{"formula": "Sc3Zr", "sg": "P-6m2", "xc": "rev-vdW-DF2", "remark": "doubtful: it includes the strain energy of another functional's geometry", "heat of formation [eV/atom]": 0.0}
{"formula": "(11-20) Ti2Nb2C3N surface", "sg": "R-3m, rhombohedral", "case": "d_slab = 6.2 Å", "xc": "PBEsol", "surface energy σ [J/m²]": 3.4}
{"formula": "pyrite-type MgTe2", "sg": "Pa-3", "xc": "r2SCAN", "a-axis lattice constant [Å]": 7.079, "ρ [g/cm³]": 5.233, "mean nearest-neighbour distance [Å]": 2.832, "shortest interatomic distance [Å]": 2.766, "lab value": "a = 7.025 Å (diffraction)"}
{"formula": "Ag2CuSnSe4", "sg": "I-42m, tetragonal", "xc": "r2SCAN", "a-axis lattice constant [Å]": 5.705, "unit-cell edge length c [Å]": 12.48, "ρ [g/cm³]": 5.835, "mean nearest-neighbour distance [Å]": 2.476, "shortest interatomic distance [Å]": 2.399}